PBEsol gives Ca$_{3}$Pb$_{3}$Nb$_{4}$S$_{16}$ (C2/m) a ΔH$_{f}$ of -0.95 eV per atom.
MACE-MPA-0 (machine-learned potential) predicts that ZrWTe$_{8}$ (P422) has a ΔH$_{f}$ of -0.34 eV per atom.
PET-OMat-S+D3(BJ) (machine-learned potential) predicts that SrMgSe$_{2}$ (R$\bar{3}$m) has a ΔH$_{f}$ of -1.66 eV per atom.
PBEsol gives GaAlO3 (R3c) a ΔH$_{f}$ of -2.47 eV per atom.
PBE+D3(BJ) gives B4N3P (Imm2) a ΔH$_{f}$ of -0.52 eV per atom.
r²SCAN+D3(BJ) predicts that MoTiSe2Te2 (P3m1) has a ΔH$_{f}$ of -0.71 eV per atom.
PBE predicts that YTaO$_{4}$ (P$\bar{4}$m2) (remark: doubtful: it includes the strain energy of another functional's geometry) has a ΔH$_{f}$ of -3.05 eV per atom. When YTaO4 (M' monoclinic, P2/c) is measured, the formation enthalpy is -2067 kJ/mol (powder, 298 K, oxide melt solution calorimetry with literature oxide enthalpies).
PBE predicts that wurtzite ZnS (P63mc) (started as wurtzite) has a ΔH$_{f}$ of -0.80 eV per atom. When ZnS (sphalerite, F-43m) is measured, the formation enthalpy is -202.9 kJ/mol (298 K).
PBE gives ZnPb$_{3}$ (I4/mmm) a ΔH$_{f}$ of 0.12 eV per atom.
PBE gives MgMn$_{4}$Ge (Pmc2$_{1}$) a ΔH$_{f}$ of 0.13 eV per atom.
r2SCAN gives Ag$_{2}$SnWO$_{6}$ (R$\bar{3}$) a ΔH$_{f}$ of -1.50 eV per atom.
r2SCAN predicts that ZrTiSi$_{2}$ (Cmmm) has a ΔH$_{f}$ of -0.51 eV per atom.
PET-OMat-S (machine-learned potential) predicts that Mg2AsBr (R3m) has a ΔH$_{f}$ of -0.77 eV per atom.
PBEsol gives LuS (P6$_{3}$/mmc) a ΔH$_{f}$ of -1.91 eV per atom. When LuS (Fm-3m) is measured, the formation enthalpy is -2.159 eV/atom (powder, 298 K, Knudsen effusion mass spectrometry with Gibbs-Duhem integration).
r2SCAN predicts that W2MoS6O3 (Cmmm) (remark: doubtful: it includes the strain energy of another functional's geometry) has a ΔH$_{f}$ of -0.78 eV per atom.
PBE predicts that a freestanding sheet of ZnSnS$_{2}$ has a ΔH$_{f}$ of -0.48 eV per atom.